Computed values

[r²SCAN] YMn6AlSi5 (space group P4mm) (remark: the magnetic order is undecided): net moment = 0.35 μB/atom
[HSE] defect chalcopyrite HgAl2Se4: calculated least direct gap = 2.41 eV
[r2SCAN+rVV10] NaSbSe2 (space group C2/c): energy of formation = -0.75 eV/atom
[r2SCAN+rVV10] K2NiOsO6 (space group Fm-3m): density = 5.98 g/cm³, energy above competing phases = 15 meV/atom, cohesive energy = 4.69 eV/atom
[r2SCANh] BaHgO2 (space group P6_3/mmc): volume = 22.9 Å³/atom; vs measured: BaHgO2 (P6322): volume 20.59 Å³/atom (diffraction)
[r2SCAN+U+rVV10 fit to orders] RbVF3 (space group Pm-3m): magnon bandwidth by the fit to orders = 23 meV, Curie-Weiss temperature by the fit to orders = -137 K, magnon speed by the fit to orders = 8.5 km/s; vs measured: Curie-Weiss temperature -190 K (cubic perovskite, magnetic susceptibility)
[r2SCAN+U] NaV2F6 (space group P4/nbm): volume = 13.3 Å³/atom
[r²SCAN] Sr4HfRu3O12 (space group P21/c): density = 6.80 g/cm³, energy above competing phases = 1 meV/atom, cohesive energy = 5.78 eV/atom
[HSE] Cs2HgSn (space group P3_121): calculated least direct gap = 1.13 eV
[r²SCAN] BaCoMnOS2 (space group Pmm2): largest atomic moment = 3.63 μB, magnetisation = 0.00 T, lead of parallel spins over the best other order = -174.8 meV per magnetic atom
[r²SCAN] Ag3F8 (space group P-1): calculated least direct gap = 0.71 eV
[r²SCAN] Li2Cu(CN)3 (space group P3m1): electronic permittivity = 3.48, lowest optical vibration at Γ = -26 cm⁻¹, highest vibration at Γ, with the longitudinal shift = 2226 cm⁻¹
[GGA-PBE] KAg2SbSe4 (space group I222): net moment = 0.00 μB/atom
[HSE] Lu2BiO2F5 (space group Imm2): energy of formation = -3.22 eV/atom
[HSEsol] BaTe3 (space group P-42_1m): net moment = 0.00 μB/atom
[r²SCAN] SrCO3 (space group R32): volume = 14.5 Å³/atom; vs measured: SrCO3 (Pnma): volume 12.76 Å³/atom (diffraction)
[r²SCAN] half-Heusler LiMgP (space group F-43m): net moment = 0.00 μB/atom
[HSE] Y2Ge2O7 (space group C2/m): calculated band gap = 5.90 eV
[r2SCAN+U] InF (space group P4/nmm), spin-restricted: volume = 19.9 Å³/atom
[r²SCAN] YNi2Si2 (space group P4/nmm): calculated band gap = 0.00 eV
[GGA-PBE] Li2WO4 (space group I-42d), spin-restricted: energy of formation = -2.27 eV/atom; vs measured: Li2WO4 (trigonal, R-3): formation enthalpy -1604 kJ/mol
[r²SCAN] MgIn2SnSb4 (space group I-42m): net moment = 0.00 μB/atom
[r2SCAN+U] LuCrO3 (space group R-3): calculated band gap = 3.22 eV
[PBE against the same mixture] NbCoAs (space group Pnma), compare: mixture: energy in PBE above the mixture of its competing phases = -63 meV per atom
[r²SCAN] NbTe4 (space group P4/mcc): calculated band gap = 0.00 eV; vs measured: band gap 0 eV (metallic, no gap)
[r²SCAN] NpP2 (space group I4mm): calculated band gap = 0.00 eV
[r2SCAN+rVV10] RbZn2Sb2 (space group I4/mmm): volume = 28.2 Å³/atom
[r²SCAN] Ni2Ir3Be (space group P4/mmm): shear modulus = 165 GPa, Young's modulus = 413 GPa
[GGA-PBE] HfZrPd (space group P4/mbm): energy of formation = -0.46 eV/atom
[r²SCAN] KAgAu2Zn2 (space group Cmmm): density = 9.02 g/cm³, energy above competing phases = 11 meV/atom, cohesive energy = 2.46 eV/atom, states at Fermi level = 0.32 per eV per atom
[r²SCAN] Sr4SiI3Br (space group C2/m): energy of formation = -1.53 eV/atom
[r2SCAN+rVV10] Ba(IO3)2 (space group P-3): volume = 17.7 Å³/atom